First-principles data

chalcopyrite AgInSe2 in I-42d by WC => V/N 28 Å^3/atom [observed: volume = 27.27 Å³/atom (diffraction)]
chloromagnesite (magnesium dichloride), +3.6% shear strain between [1-100] and [11-20] by r2SCAN+D4 => strain energy 2.606 meV/atom, τ 1.040 GPa
CuNb₃ in No. 65 by PET-MAD-S 1.6 (machine-learned potential) => bulk elastic modulus 146 GPa
As4O2SeS3 in P1 by LDA => computed VBM–CBM gap 0.8 eV
hexagonal zirconium monoxide in No. 189, +1.6% uniaxial strain along [1-100], other dimensions held by PET-MAD-S 1.6 (machine-learned potential) => strain energy 3.454 meV/atom, uniaxial stress (+ tensile, − compressive) 5.234 GPa
ScRbC₂O₆ in No. 148 by PBEsol => computed VBM–CBM gap 3.5 eV
Li₄K₂PSb in No. 25 by r2SCAN => computed minimum direct band gap 1.187 eV
TiTa2W in P4/mmm by PBEsol => DOS near EF (about ±0.2 eV) 1.407 states/eV per atom, mean carrier speed at the Fermi energy 4.098 10⁵ m/s, arithmetic mean of the Voigt and Reuss shear moduli 49.07 GPa, E_Hill 135.8 GPa, C11 284.8 GPa, C12 169.0 GPa
Ga₂AlInSb₄ in No. 38 by HSE06 => computed VBM–CBM gap 0.7 eV
Lu₅Y₃O₄ in No. 5 by HSEsol => V/N 19 Å^3/atom
InWZr₂ in No. 123 by PBEsol => C13 106.1 GPa, C33 147.8 GPa, C44 61.84 GPa, Poisson's ratio (Voigt–Reuss–Hill average) 0.322, speed of sound (longitudinal, polycrystalline) 4.498 km s⁻¹, transverse acoustic velocity vT in polycrystalline form 2.303 km s⁻¹
Zr₃MgP in No. 221 by PBEsol => lowest optical phonon frequency at Γ (imaginary shown as negative) 57.60 cm⁻¹
La2Ge2Te in R-3m by PBEsol (remark: without LO-TO splitting) => highest phonon wavenumber at q = 0 (without LO–TO splitting) 179 cm⁻¹
PtZr₄Ge in No. 97 by PBEsol (remark: without LO-TO splitting) => highest phonon wavenumber at q = 0 (without LO–TO splitting) 242 cm⁻¹
SrH₄O₂BrCl in No. 8 by r2SCAN => ΔHf -1.6 eV atom⁻¹
half-Heusler SnAlLi in No. 216 by AM05 => V/N 22 Å^3/atom